According to SevenNet-0 (machine-learned potential), Ba3TiO5 (I4/mcm) (remark: without LO-TO splitting) has a highest phonon wavenumber at q = 0 (without LO–TO splitting) of 732 cm-1.
According to r2SCAN meta-GGA, trigonal NbSi4C5 (P3m1) (remark: without LO-TO splitting) has a highest phonon wavenumber at q = 0 (without LO–TO splitting) of 883 cm-1.
At the PET-MAD-S 1.6+D3(BJ) (machine-learned potential) level, hexagonal B2NP (P-6m2) (remark: without LO-TO splitting) shows a highest phonon wavenumber at q = 0 (without LO–TO splitting) of 1391 cm-1.
At the PET-OMAD-S (machine-learned potential) level, tetragonal AsPS4 (I-4) (remark: without LO-TO splitting) shows a highest phonon wavenumber at q = 0 (without LO–TO splitting) of 506 cm-1.
At the PET-MAD-S 1.6 (machine-learned potential) level, tetragonal perovskite lead titanate (+1.6% (001) biaxial strain, out-of-plane dimension fixed) (remark: without LO-TO splitting) shows a highest phonon wavenumber at q = 0 (without LO–TO splitting) of 715 cm-1. As measured, unstrained PbTiO3 (tetragonal perovskite, P4mm) has a highest zone-centre phonon of 626.8 cm⁻¹ (ceramic, 300 K, unpolarised Raman).
At the DFT (PBE) level, cubic TiGe (F-43m) (remark: without LO-TO splitting) shows a highest phonon wavenumber at q = 0 (without LO–TO splitting) of 243 cm-1.
According to r2SCAN meta-GGA, monoclinic sodium hydroxide (P2_1/m) (+2% (001) biaxial strain, out-of-plane dimension fixed) (remark: without LO-TO splitting) has a highest phonon wavenumber at q = 0 (without LO–TO splitting) of 3803 cm-1.
At the SevenNet-l3i5 (machine-learned potential) level, orthorhombic CuSrBaO3 (Imm2) (remark: without LO-TO splitting) shows a highest phonon wavenumber at q = 0 (without LO–TO splitting) of 481 cm-1.
At the GFN1-xTB (tight binding) level, a sheet of ZrSe2 (+3% uniaxial strain in its plane, at right angles to a shortest lattice vector) (remark: without LO-TO splitting) shows a highest phonon wavenumber at q = 0 (without LO–TO splitting) of 201 cm-1.
According to revPBE, B1 scandium nitride (remark: without LO-TO splitting) has a highest phonon wavenumber at q = 0 (without LO–TO splitting) of 273 cm-1. Experiment gives ScN (Fm-3m) a highest zone-centre phonon of 340.7 cm⁻¹ (film, spectroscopic ellipsometry).
According to SCAN, cubic BiNaLi2 (Fm-3m) (remark: doubtful; without LO-TO splitting) has a highest phonon wavenumber at q = 0 (without LO–TO splitting) of 359 cm-1.
According to DFT (PBE), orthorhombic SnGeSe4 (Cmmm) (remark: without LO-TO splitting) has a highest phonon wavenumber at q = 0 (without LO–TO splitting) of 196 cm-1.
At the MACE-MPA-0 (machine-learned potential) level, half-Heusler CoNbSb (remark: without LO-TO splitting) shows a highest phonon wavenumber at q = 0 (without LO–TO splitting) of 212 cm-1.
At the SevenNet-0 (machine-learned potential) level, orthorhombic GaC2N (P222_1) (remark: doubtful: it relaxed to a cell whose proportions differ from the given one's by over 8%; without LO-TO splitting) shows a highest phonon wavenumber at q = 0 (without LO–TO splitting) of 906 cm-1.
According to DFT-LDA, 3R-molybdenum diselenide (R3m) (remark: without LO-TO splitting) has a highest phonon wavenumber at q = 0 (without LO–TO splitting) of 352 cm-1. When MoSe2 (2H, P63/mmc) is measured, the highest zone-centre phonon is 353 cm⁻¹ (few layers, film, 2 layers, 300 K, confocal Raman).
According to DFT (PBE), an isolated sheet of zirconium ditelluride (biaxial in-plane strain ε = +6%) (remark: without LO-TO splitting) has a highest phonon wavenumber at q = 0 (without LO–TO splitting) of 185 cm-1.
At the PET-OMAD-S (machine-learned potential) level, orthorhombic AgMo (Cmmm) (+2% uniaxial strain parallel to [001]) (remark: without LO-TO splitting) shows a highest phonon wavenumber at q = 0 (without LO–TO splitting) of 202 cm-1.
According to r2SCAN meta-GGA, Pb4SSe3 (P4/mmm) (-3% uniaxial strain along [001]) (remark: without LO-TO splitting) has a highest phonon wavenumber at q = 0 (without LO–TO splitting) of 204 cm-1.
According to DFT (PBEsol), RuTe2 (Pa-3) (remark: without LO-TO splitting) has a highest phonon wavenumber at q = 0 (without LO–TO splitting) of 237 cm-1. When it is measured, the highest zone-centre phonon is 247 cm⁻¹ (single crystal, 80 K, far-infrared reflectance peak).
At the DFT (PBEsol) level, orthorhombic ZnCd2MgSe4 (Amm2) (-2.4% uniaxial strain parallel to [100]) (remark: without LO-TO splitting) shows a highest phonon wavenumber at q = 0 (without LO–TO splitting) of 293 cm-1.
According to Tersoff (force field), orthorhombic SiGe (Pmma) ((100) biaxial strain, ε = -1.2%) (remark: without LO-TO splitting) has a highest phonon wavenumber at q = 0 (without LO–TO splitting) of 519 cm-1. In the lab, Si0.5Ge0.5 (diamond-type random alloy, Fd-3m) shows a highest zone-centre phonon of 490 cm⁻¹ (film, 300 K, Raman scattering).
According to SevenNet-l3i5 (machine-learned potential), ScBiMn2O6 (R3) (remark: without LO-TO splitting) has a highest phonon wavenumber at q = 0 (without LO–TO splitting) of 502 cm-1.
According to DFT (PBEsol), tetragonal NbHfCN (P4/mmm) (+1.5% (001) biaxial strain, out-of-plane dimension fixed) (remark: without LO-TO splitting) has a highest phonon wavenumber at q = 0 (without LO–TO splitting) of 601 cm-1.
According to Tersoff (force field), Ge3Si (P3m1) (remark: without LO-TO splitting) has a highest phonon wavenumber at q = 0 (without LO–TO splitting) of 435 cm-1.